Calculated properties

We ran r²SCAN on Cs₂Au₄Cd₅ [Fmmm, orthorhombic] and found that its ΔHf is -0.2 eV per atom.

We ran r²SCAN on NaAcS2 [R-3m] and found that its ΔHf is -2.1 eV per atom.

When La₂ZnO₄ [Cmce, orthorhombic] is calculated with HSE, the ΔHf is -2.9 eV per atom.

We ran r²SCAN on Ti₆In₂O [C2/m, monoclinic] and found that its shear modulus of elasticity is 59 GPa and its elastic modulus (E) is 151 GPa.

We ran HSE06 with spin-orbit coupling on Ga₂AlN₃ [Cmc2₁, orthorhombic] and found that its conduction-band-edge spin splitting calculated with HSE06 is 0.000 meV, its HSE06+SOC band gap is 4.04 eV, its single-axis spin fraction at the valence band edge in HSE06 is 70 %, its HSE06 spin splitting at the valence band maximum is 0.000 meV, its linear-in-k spin-splitting parameter of the valence band edge from HSE06 is 0.0889 eV Å and its HSE06 k-linear spin-splitting coefficient at the CBM is 0.01 eV Å. In the lab, Ga2AlN3 (alloy, P63mc) shows a band gap of 4.09 eV (film, photoluminescence peak).

We ran r²SCAN+U on Mg30MnVO32 [P4/mmm] and found that its incompressibility is 167 GPa.

We ran r²SCAN on MoNiB₂ [Pnma, orthorhombic] and found that its incompressibility is 277 GPa.

We ran r²SCAN+rVV10 on RbGa₃ [I4̄m2, tetragonal] and found that its total magnetic moment per atom is 0.0 μ_B/atom.

We ran r²SCAN+rVV10 on InSiSe₃ [R3̄, rhombohedral] (temperature: 300) and found that its κ_lat along the highest-conductivity axis (T = 300 K, r2SCAN+rVV10) is 4.3 W/m-K, its isotope-pure κph at T = 300 K, averaged over directions (BTE, r2SCAN) is 3.32 W/m-K, its four-phonon contribution to the total scattering rate of heat-carrying phonons at 300 K (BTE, r2SCAN) is 5.3 %, its phonon mean free path at 50% cumulative lattice thermal conductivity at 300 K (BTE, r2SCAN) is 52.2 nm, its phononic thermal conductivity κph parallel to the crystallographic a axis at 300 K from the BTE at the r2SCAN level is 4.26 W/m-K and its b-axis κl at T = 300 K obtained by solving the BTE with the r²SCAN functional is 4.26 W/m-K.

We ran r²SCAN on the (011) surface of Ti4AlN2 [Cmcm] and found that its specific surface energy is 2.1 J m⁻².

We ran r²SCAN on monoclinic ZnAs₂ and found that its high-frequency dielectric constant ε∞ (r2SCAN) is 11.38.

We ran r²SCANh on Li2CdTiO4 [P2/c] and found that its electronic part of the relative permittivity (εel) is 4.41, its wavenumber of the lowest optical phonon at the Γ point is 67 1/cm and its maximum zone-center phonon frequency with LO-TO splitting is 771 1/cm.